[MS0] SnMg₂Se₄ (Fd-3m, no. 227), +1.6% biaxial strain in the (001) plane: volume = 25.2 Å³ per atom
[HSE06 hybrid DFT] PdVS₂ (P-6m2, no. 187): density of states within about 0.2 eV of the Fermi level = 0.332 states/eV per atom, mean Fermi velocity = 4.580 10⁵ m/s, shear modulus (Hill average) = 61.85 GPa, Young's modulus (Hill average) = 159.3 GPa, elastic constant C11 = 184.5 GPa, elastic constant C12 = 59.51 GPa
[DFT (PBEsol)] In₅N₄P (R3m, no. 160): volume = 17.2 Å³ per atom
[WC] AuV (P4/mmm, no. 123): volume = 15.0 Å³ per atom
[GAM] Sc₂SbTe (R-3m, no. 166): volume = 26.2 Å³ per atom
[HSE06 hybrid DFT] ScInSnTe₄, 2D form (remark: doubtful: it includes the strain energy of another functional's geometry): formation energy = -0.68 eV per atom
[PET-OMat-S (machine-learned potential)] NiNb₂ (Fmmm, no. 69), on the lattice of Nb2Pd: shear modulus (Hill average) = 39.84 GPa, Young's modulus (Hill average) = 107.8 GPa, Poisson's ratio (Hill average) = 0.352, longitudinal speed of sound in a polycrystal = 4.707 km/s, transverse speed of sound in a polycrystal = 2.248 km/s, elastic Debye temperature = 291.8 K
[MACE-MPA-0 (machine-learned potential)] Al₂CuNiIr₂ (P4mm, no. 99), -1.2% uniaxial strain along [110]: energy relative to the unstrained cell = 1.436 meV/atom, uniaxial stress, positive in tension = -2.945 GPa
[DFT (PBEsol)] Cd2Ge2PAs3 (C2): volume = 24.3 Å³ per atom
[HSE06 hybrid DFT] SnY₄Mg₃ (R-3m, no. 166), -1.6% uniaxial strain along [11-20]: calculated band gap = 0.00 eV
[DFT (PBEsol)] GaTl₃Ni₄Mn₄Nb₄ (P-43m, no. 215) (remark: not the ground state): formation energy = 0.16 eV per atom
[DD-RSH-CAM] wolframite-type TaInO₄, +2% biaxial strain in the (010) plane: onset of strong absorption (10 per μm) = 6.484 eV, reflectance at 589 nm = 11.07 %, refractive index at 589 nm = 1.997, extinction coefficient at 589 nm = 0.000, refractive index at 193 nm = 2.749, extinction coefficient at 193 nm = 0.105
[DD-r2SCANH] Y₄CaSrO₈ (Amm2, no. 38), +1.2% biaxial strain in the (001) plane: calculated smallest direct gap = 5.852 eV
[DFT-LDA] MoW₂Se₄Te₂ (P3m1, no. 156), -0.75% biaxial strain in the (0001) plane: hole mass (harmonic mean over directions) = 0.665 m_e
[HSE06 hybrid DFT] ScYO₄ (Cm, no. 8), -0.5% biaxial strain in the (001) plane: volume = 11.6 Å³ per atom
[r2SCAN meta-GGA] Mo₂AgScO₈ (P-3m1, no. 164) (remark: doubtful): mean electron effective mass = 1.45 electron masses
[DFT (PBEsol)] MgPtF6 (P-31c): calculated band gap = 2.34 eV
[DFT-LDA] NiRu₂Ge₂ (I4mm, no. 107) (remark: doubtful: it includes the strain energy of another functional's geometry): formation energy = -0.10 eV per atom
[DFT (PBEsol)] Zn₃Cu₂PdSc₂Hf (Amm2, no. 38), +1.5% biaxial strain in the (001) plane, other dimensions held: calculated band gap = 0.00 eV
[rev-vdW-DF2] VTe₂ (P-6m2, no. 187), on the lattice of MoTe2: calculated band gap = 0.00 eV
[PET-OMat-S (machine-learned potential)] NbSi₂ (P6/mmm, no. 191): volume = 14.9 Å³ per atom [expt.: NbSi2 (P6222): volume 14.60 Å³/atom (diffraction)]
[DFT (PBEsol)] Mg₃Co₂Mn (P4/mmm, no. 123): lowest optical phonon at the zone centre (negative if imaginary) = 102.4 cm⁻¹
[HSE03] NiAg2Cu2Al5 (Cm): density of states within about 0.2 eV of the Fermi level = 0.210 states/eV per atom
[HSE06+D3] Kr (Fm-3m, no. 225) (remark: doubtful): hole mass (harmonic mean over directions) = 2.671 m_e